We ran r2SCAN on Cu3Ge (P6_3/mmc) and found that its bulk modulus B0 is 145 GPa.
When Mn4N3 (P4/mmm) is calculated with r2SCAN, the bulk modulus B0 is 149 GPa.
When CeCu4Al2 (I4/mmm) is calculated with r2SCAN, the bulk modulus B0 is 105 GPa.
When Sr5V3O13 (P6_3/m) is calculated with r2SCAN+U, the bulk modulus B0 is 74 GPa.
We ran PBEsol on BaCo2Ge2 (I4/mmm) and found that its bulk modulus B0 is 74 GPa.
When ilmenite-type ZnTiO3 (R-3) is calculated with r2SCAN, the bulk modulus B0 is 194 GPa.
We ran r2SCAN on ScRe2 (P6_3/mmc) and found that its bulk modulus B0 is 239 GPa.
When Gd3SbO3 (C2/m) is calculated with r2SCAN, the bulk modulus B0 is 101 GPa.
When MnZrO3 (R3c) is calculated with r2SCAN+U, the bulk modulus B0 is 176 GPa.
We ran r2SCAN on ordered MgTe0.8Se0.2 (I4/mmm) and found that its bulk modulus B0 is 51 GPa.
We ran r2SCAN on As2Te2Se (R-3m) and found that its bulk modulus B0 is 25 GPa.
When γ-MgH2 is calculated with r2SCAN, the bulk modulus B0 is 51 GPa. In experiments on it, the bulk modulus is 44 GPa (295 K).
When KPt2S3 (R-3m) is calculated with r2SCAN, the bulk modulus B0 is 37 GPa.
We ran r2SCAN+rVV10 on SrIBr2 (C2/m) and found that its bulk modulus B0 is 11 GPa.
When Fe2CoGe (F-43m) is calculated with r2SCAN, the bulk modulus B0 is 179 GPa.
We ran r2SCAN on wurtzite CuI and found that its bulk modulus B0 is 43 GPa. Experiment gives CuI (F-43m) a bulk modulus of 35.5 GPa.
We ran r2SCAN+U on Cd2OS (Pna2_1) and found that its bulk modulus B0 is 80 GPa.
We ran PBEsol on ZrTi2H4 (Fd-3m) and found that its bulk modulus B0 is 141 GPa.
We ran r2SCAN on CoAl3O6 (R3) and found that its bulk modulus B0 is 259 GPa.
When PdSe (P4_2/m) is calculated with r2SCAN, the bulk modulus B0 is 103 GPa.
When Li2BaSe2 (P-3m1) is calculated with r2SCAN, the bulk modulus B0 is 35 GPa.
When α-SrCN2 (Pnma) is calculated with r2SCAN+rVV10, the bulk modulus B0 is 58 GPa.
We ran r2SCAN on cubic CdSe (F-43m) and found that its bulk modulus B0 is 51 GPa. As measured, CdSe (P63mc) has a bulk modulus of 53 GPa.
When Ti4TaB6 (Amm2) is calculated with r2SCAN, the bulk modulus B0 is 242 GPa.